Simulation summary

At the PET-OMat-S (machine-learned potential) level, trigonal AgAu₂CuIn₂ (P3m1, no. 156) shows a volume per atom of 18.6 A^3/atom.
According to SevenNet-l3i5 (machine-learned potential), alpha-Bi₂O₃ (uniaxial [100] strain of -2%) has a volume per atom of 17.0 A^3/atom. Experiment gives unstrained Bi2O3 (P21/c) a volume of 16.47 Å³/atom (diffraction).
At the vdW-DF3-opt2 level, tetragonal NbSe₂ (I4₁/a, no. 88) shows a volume per atom of 23.4 A^3/atom. When NbSe2 (P-6m2) is measured, the volume is 21.56 Å³/atom (diffraction).
At the PET-OMAD-S+D3(BJ) (machine-learned potential) level, monoclinic Sc₆InBAl₄N₁₂ (Cm, no. 8) shows a volume per atom of 11.9 A^3/atom.
At the rev-vdW-DF2 level, Ti3S2Se2Te2 (P3m1) shows a volume per atom of 22.4 A^3/atom.
At the SevenNet-0+D3(BJ) (machine-learned potential) level, monoclinic Cs₂UO₂Cl₄ (C2/m, no. 12) ((001) biaxial strain, ε = +0.75%) shows a volume per atom of 29.7 A^3/atom. Measurements on unstrained Cs2UO2Cl4 (C2/m) find a volume of 29.24 Å³/atom (diffraction).
According to PBEsol, tetragonal LaCo₂B₂ (I4/mmm, no. 139) has a volume per atom of 12.9 A^3/atom.
At the PBEsol level, Ti2WSi3C6 (P3m1) shows a volume per atom of 11.6 A^3/atom.